DFT results

When FeMo2Te4 (space group P-1) is calculated with GGA-PBEsol (remark: without LO-TO splitting), the top zone-centre optical mode is 305 1/cm.
We ran WC on Cd6BeTe7 (space group R3) (remark: doubtful: it includes the strain energy of another functional's geometry) and found that its formation enthalpy is -0.35 eV atom⁻¹.
When SnNiAuAg (space group P3m1) (under 5 GPa pressure) is calculated with HSEsol, the average volume per atom is 16.3 Å³/atom.
When PtFeHfSi2 (space group I-4m2) (keeping the HfFeNiSi2 lattice) is calculated with HSE06 hybrid DFT, the calculated energy gap is 0.00 eV.
We ran GW (G0W0@r²SCAN) on SNF (space group P-421c) (at 3 GPa) and found that its photon energy at which the absorption coefficient reaches 10 μm⁻¹ is 6.472 eV, its reflectance R at λ = 589 nm is 8.966 %, its 589 nm refractive index is 1.855, its optical constant k at λ = 589 nm is 0.000, its 193 nm refractive index is 2.497 and its optical constant k at λ = 193 nm is 0.139.
When SnPd (space group Pnma) (-0.75% strain applied along the [100] axis) is calculated with r2SCAN meta-GGA, the calculated energy gap is 0.00 eV. In experiments on unstrained SnPd (B31, Pnma), the band gap is 0 eV (a metal, no gap).
When Pt2TiS6 (space group R-3) (under 3 GPa pressure) is calculated with rev-vdW-DF2, the average volume per atom is 17.8 Å³/atom.
We ran PET-OMat-S (machine-learned potential) on MnFe6Ga6 (space group Immm) and found that its G_Hill is 66.43 GPa, its aggregate Young's modulus Y (VRH) is 167.9 GPa, its Hill-averaged Poisson ratio is 0.264, its longitudinal wave velocity of the polycrystalline aggregate is 5.262 km/s, its polycrystalline transverse sound velocity is 2.979 km/s and its Debye temperature from elastic wave velocities is 411.2 K.
We ran vdW-DF-cx on WAu5 (space group Cmmm) (remark: doubtful: it includes the strain energy of another functional's geometry) and found that its formation enthalpy is 0.35 eV atom⁻¹.
When NaIn3P2Te2 (space group P-4m2) is calculated with r2SCAN meta-GGA, the average volume per atom is 31.3 Å³/atom.
We ran HSE06 hybrid DFT on SnSeTe (space group I2_12_12_1) and found that its average volume per atom is 37.4 Å³/atom.
We ran mBJ on CrW3O12 (space group Cm) and found that its calculated energy gap is 1.72 eV.
We ran PBEsol+SOC on CoNi (space group Pm-3m) and found that its density of states within about 0.2 eV of the Fermi energy is 1.792 states/eV per atom, its maximum local spin moment is 1.701 μB and its max. abs. orbital moment on a single atom is 0.107 μB. Experiment gives CoNi (alloy, Fm-3m) an ordered moment of 1.8 μB (for Co, neutron diffuse scattering).
When Sr3B2O6 (space group R-3c) is calculated with r2SCAN meta-GGA, the average volume per atom is 13.5 Å³/atom. Measurements on Sr3B2O6 (R-3c) find a volume of 13.48 Å³/atom (diffraction).
We ran r2SCAN meta-GGA on Nb4Ni3Rh5 (space group Pm) and found that its average distance from the Rh site to its 6 nearest neighbors is 2.546 Å.
When Ca2Si3O8 (space group C2/m) (-0.5% biaxial strain in the (001) plane) is calculated with HSE06 hybrid DFT, the calculated energy gap is 6.36 eV.
When Al2Ag2TaGe (space group I4/mmm) (keeping the TaNi2Al2Ge lattice) is calculated with GGA-PBEsol, the density of states within about 0.4 eV of the Fermi energy is 0.467 states/eV per atom.
We ran HSE06 hybrid DFT on ZnAl2SnN4 (space group Pm) (Pm order with 46% unlike pairs) and found that its average volume per atom is 11.9 Å³/atom.
When AlHgY2 (space group P4/mmm) (keeping the Y2ZnAl lattice) is calculated with DFT-LDA, the density of states within about 0.2 eV of the Fermi energy is 0.618 states/eV per atom and the mean Fermi velocity ⟨v_F⟩ is 3.095 10⁵ m/s.
When C14H18Br2At2N2 (space group P-1) (-1.5% strain applied along the [100] axis) is calculated with r2SCAN meta-GGA, the unit-cell parameter a is 7.613 Å, the length of lattice vector b is 8.413 Å, the length of lattice vector c is 8.788 Å, the mass density is 2.627 g/cm^3, the average nearest-neighbor distance ⟨d_NN⟩ is 1.298 Å and the smallest first-neighbour distance of nitrogen is 1.351 Å.
We ran ωB97X on MnSrSeO6 (space group P312) and found that its maximum local spin moment is 2.854 μB.
We ran MS-B86bl on AlPt5 (space group Cmmm) (remark: doubtful: it includes the strain energy of another functional's geometry) and found that its formation enthalpy is -0.51 eV atom⁻¹.
When Sn3BaO4 (space group P-62c) is calculated with HSE06 hybrid DFT, the calculated direct band gap is 2.558 eV and the harmonic mean of the directional hole effective masses is 0.831 m₀.
When GaAgMg2Te3Se (space group Cc) is calculated with GGA-PBEsol, the average volume per atom is 30.0 Å³/atom.